DFT results

We ran EAM (force field) on NiPd (Pm-3m) (at 1.5 GPa) and found that its V/N is 13.2 Å3/atom.

We ran r²SCAN+D3(BJ) on wurtzite cadmium sulfide (P63mc) and found that its V/N is 25.0 Å3/atom. Experiment gives it a volume of 25.12 Å³/atom (diffraction).

We ran DFT (LDA) on Rb2PtC2 (P-3m1) and found that its V/N is 24.7 Å3/atom. As measured, it has a volume of 26.08 Å³/atom (diffraction).

When Hf2Ag (I4/mmm) (+3% biaxial strain in the (001) plane) is calculated with CHGNet 0.3.0 (machine-learned potential) (remark: doubtful: it relaxed to a cell whose proportions differ from the given one's by over 8%), the V/N is 20.7 Å3/atom.

We ran DFT (PBEsol) on Mg2CuTi (P4/mmm) (at 16 GPa) and found that its V/N is 14.4 Å3/atom.

When Hg3S2Se (P3m1) (at 3 GPa) is calculated with vdW-DF, the V/N is 27.2 Å3/atom.

We ran DFT (PBE) on PdFe (R-3m) and found that its V/N is 13.9 Å3/atom.

When Ti7IrSi8 (Pm) (-1% biaxial strain in the (001) plane) is calculated with DFT (PBEsol), the V/N is 14.2 Å3/atom.